Benchmark for CeCoGe3 (I4mm)

Band gap
- calculated, HSE06: 0.00 eV
- calculated, r²SCAN-L: 0.00 eV
- calculated, optPBE-vdW: 0.00 eV
- calculated, PBEsol: 0.00 eV
- calculated, PBEsol+SOC: 0.00 eV
- calculated, r2SCAN: 0.00 eV
- calculated, LDA: 0.00 eV
- calculated, r²SCAN+SOC: 0.00 eV
- experiment: 0 eV (a metal, no gap)

Lattice constant c
- calculated, r2SCAN: 9.692 Å
- calculated, PBEsol: 9.633 Å
- experiment: 9.835 Å (BaNiSn3 type)
- experiment: 9.83 Å (diffraction)

Lattice constant a
- calculated, r2SCAN: 4.287 Å
- calculated, PBEsol: 4.254 Å
- experiment: 4.319 Å (diffraction)
- experiment: 4.32 Å (BaNiSn3 type)
- experiment: 4.319 Å (BaNiSn3 type)
- experiment: 4.32 Å (tetragonal BaNiSn3 type, 300 K, powder X-ray diffraction)